Crystal & Space group & System & measured & Functional & Remark & Volume per atom [Å³ per atom] \\
\hline
cubic InFeMn2 & F-43m, No. 216 & - & - & PBEsol & not the ground state & 14 \\
cubic Laves phase Co2Zr & - & [001] axis strained uniaxially by -1.6% & unstrained Co2Zr (Fd-3m): volume = 13.89 Å³/atom (diffraction) & SevenNet-0 (machine-learned potential) & - & 14 \\
orthorhombic Al2InAs3 & Imm2, No. 44 & biaxially strained by -1.2% in the (001) plane & - & PBEsol & - & 24 \\
triclinic VN2F4 & P-1, No. 2 & - & - & r2SCAN+D3(BJ) & - & 15 \\